We ran r2SCAN meta-GGA on tetragonal magnesium zinc oxide MgZnO2 (I41/amd) and found that its computed smallest direct gap is 3.93 eV. When MgZnO2 (alloy, P63mc) is measured, the band gap is 4.5 eV (film).

We ran r²SCAN+U on monoclinic MnAu2TeO6 (C2) and found that its largest local moment is 2.71 μB, its saturation magnetic polarisation Js is 0.00 T and its magnetic energy difference ΔE = E_other − EFM (lowest-energy other order) is -5 meV per magnetic atom.

We ran band alignment in G0W0 (on r²SCAN's bands) on the (10-11) surface of PbLa6HfO12 (R-3) (remark: about 0.7 eV more on a face of like energy) and found that its ionisation energy of the most stable surface (G₀W₀) is 4.91 eV and its E_vac − E_CBM (G_0W_0) is 0.21 eV.

We ran r2SCAN meta-GGA on Hf2GeSi3 (I-4m2) and found that its ρ is 8.58 g/cc, its ΔE vs. competing phases is 33 meV atom⁻¹, its cohesive energy is 5.64 eV per atom and its electronic density of states at the Fermi level N(EF) is 0.22 per eV per atom.

When K2PdS (P3121) is calculated with HSE06 hybrid DFT, the computed bandgap is 1.63 eV.

When monoclinic K2LaTh5O11N (Pm) is calculated with HSE06 hybrid DFT, the net magnetic moment μ is 0.00 μB/atom.

When rhombohedral VSb2I2 (R-3m) is calculated with r²SCAN+rVV10, the bulk modulus is 23 GPa.

When orthorhombic Ta2SbO6F3 (I222) is calculated with r2SCAN meta-GGA, the ΔEf is -2.74 eV per atom.